Simulation summary

We ran r²SCAN+rVV10 on TiS3 (space group P21/m) and found that its calculated direct band gap is 0.50 eV. Experiment gives TiS3 (P21/m) an optical gap of 1.07 eV (at an unstated temperature, from the photocurrent's spectrum, on interconnected ribbons). We ran hybrid DFT (HSE06) on Li2 Mo1 O6 Ti1 (space group #146) and found that its calculated direct band gap is 4.13 eV.